Computed values

crystal; symmetry; system; functional; result; expt.
TiAg3Se4; P-43m; -; GGA-PBEsol; "near-Fermi-level density of states (DOS, window half-width ≈ 0.2 eV) 0.751 states/eV per atom; G_VRH 6.91 GPa; Hill-averaged Young's modulus 18.95 GPa; C11 45.29 GPa; C12 14.12 GPa; C44 3.72 GPa"; -
In4AlP4Bi; Imm2; -; r²SCAN; near-Fermi-level density of states (DOS, window half-width ≈ 0.2 eV) 0.048 states/eV per atom; -
Ni₃PtGe₂Si₂; Amm2, orthorhombic; -; GGA-PBEsol; "near-Fermi-level density of states (DOS, window half-width ≈ 0.2 eV) 0.295 states/eV per atom; G_VRH 59.18 GPa; Hill-averaged Young's modulus 159.4 GPa; isotropic Poisson ratio (VRH) 0.346; v_L (polycrystal) 5.215 km s⁻¹; speed of sound (shear waves, polycrystal) 2.528 km s⁻¹"; -
CuAl2-type iron digermanide; -; uniaxial [001] strain of -2.4%; GGA-PBEsol; "near-Fermi-level density of states (DOS, window half-width ≈ 0.2 eV) 0.447 states/eV per atom; spin polarization P close to the Fermi level -25.21 %; highest spin magnetic moment among all atomic sites 1.211 μ_B; ΔE vs. the undeformed cell 6.935 meV/atom; uniaxial tensile stress (negative in compression) -6.970 GPa"; unstrained FeGe2 (tetragonal Al2Cu type, I4/mcm): ordered moment = 1.2 μB (for Fe)
SnMoS4; Cm; -; HSE; near-Fermi-level density of states (DOS, window half-width ≈ 0.2 eV) 0.236 states/eV per atom; -
RuTi₂B₂; P4/mbm, tetragonal; -; rMS-RPBEl; near-Fermi-level density of states (DOS, window half-width ≈ 0.2 eV) 0.194 states/eV per atom; -
AlCuIr₂; Fm3̄m, cubic; -; HSE; "near-Fermi-level density of states (DOS, window half-width ≈ 0.2 eV) 0.509 states/eV per atom; mean Fermi velocity ⟨v_F⟩ 7.103 10⁵ m/s; G_VRH 119.4 GPa; Hill-averaged Young's modulus 309.1 GPa; C11 363.4 GPa; C12 194.4 GPa"; -
RuNiIr; I4mm; on the lattice of RuNiCu; GGA-PBEsol; "near-Fermi-level density of states (DOS, window half-width ≈ 0.2 eV) 1.246 states/eV per atom; mean Fermi velocity ⟨v_F⟩ 3.927 10⁵ m/s; directionally averaged bare plasma frequency 7.591 eV; free-carrier plasma energy in the ab plane 7.982 eV; Drude plasma frequency for light polarized along c 6.740 eV; ρ × λ (directional average) 4.331 10⁻¹⁶ Ω m²"; -